DFT results

Calculations on ordered Sr0.5Ca0.5TiO3 (space group P4/mmm, tetragonal) with DFT (PBE) yield a volume of 12.0 Å³ per atom.
With DFT (PBE), we obtain for RuAl2 (space group I4/mmm, tetragonal) (-1.5% axial strain along [100] at fixed cross-section) a mean distance to the nearest neighbour of 2.594 Å, a shortest distance from Ru to its first shell of neighbours of 2.594 Å and a longest distance from Ru to its first shell of neighbours of 3.154 Å.
Calculations on WO3 (space group Pm-3m) with DFT (PBEsol) yield a volume of 13.8 Å³ per atom. In the lab, WO3 (P21/c) shows a volume of 13.24 Å³/atom (diffraction).
With DFT-LDA, we obtain for SrScGeH (space group P-6m2, hexagonal) a bulk modulus of 59 GPa.
With SevenNet-l3i5 (machine-learned potential), we obtain for VCu2Ge (space group P4/mmm, tetragonal) a lowest optical phonon at the zone centre (negative if imaginary) of 105.3 cm⁻¹.
Calculations on a sheet of PbO with HSE06 hybrid DFT yield an ionization energy of 5.27 eV.
With DFT (PBEsol), we obtain for Li4GeCO6 (space group C2) (at 16 GPa) a volume of 8.2 Å³ per atom.
With SevenNet-0 (machine-learned potential), we obtain for ordered Sr0.5Ca1.5ZnN2 (space group Amm2, orthorhombic) (+0.75% biaxial strain parallel to (001)) a volume of 17.4 Å³ per atom.
Calculations on rocksalt indium mononitride with DFT-LDA yield a shear modulus (Hill average) of 109.6 GPa, a Young's modulus (Hill average) of 275.4 GPa, an elastic constant C11 of 305.5 GPa, an elastic constant C12 of 130.2 GPa, an elastic constant C44 of 127.3 GPa and a Poisson's ratio (Hill average) of 0.257.
Calculations on YAlN2 (space group I4_1/amd, tetragonal) with DFT (PBE) yield a calculated band gap of 1.16 eV.
Calculations on zincblende Si0.5Ge0.5 (space group F-43m, cubic) with DFT-LDA yield an energy relative to the I212121 order of 11.04 meV/atom.
With DFT-LDA, we obtain for CuAu-I ordered In0.5Ga0.5As (space group P-4m2, tetragonal) an elastic constant C44 of 44.32 GPa, a Poisson's ratio (Hill average) of 0.284, a Vickers hardness (empirical estimate) of 5.107 GPa, a longitudinal speed of sound in a polycrystal of 4.465 km/s, a transverse speed of sound in a polycrystal of 2.454 km/s and an elastic Debye temperature of 279.6 K.
With SevenNet-0 (machine-learned potential), we obtain for Cs2AuCuO2 (space group C2/m, monoclinic) a shear modulus (Hill average) of 6.78 GPa, a Young's modulus (Hill average) of 17.82 GPa, a Poisson's ratio (Hill average) of 0.314, a longitudinal speed of sound in a polycrystal of 2.171 km/s, a transverse speed of sound in a polycrystal of 1.132 km/s and an elastic Debye temperature of 122.5 K.
With vdW-DF, we obtain for Sn3PtS8 (space group R-3m, rhombohedral) (remark: doubtful) an electron effective mass of 0.56 electron masses.
Calculations on Ag2ZnSiSe4 (space group I-4, tetragonal) (uniaxially strained by +1% along [100]) with DFT (PBE) yield an energy relative to the unstrained cell of 0.259 meV/atom and a uniaxial stress, positive in tension of 0.346 GPa.
With DFT (PBEsol), we obtain for Ag2Cu7Sn2Bi (space group P3m1) a density of states within about 0.4 eV of the Fermi level of 0.248 states/eV per atom.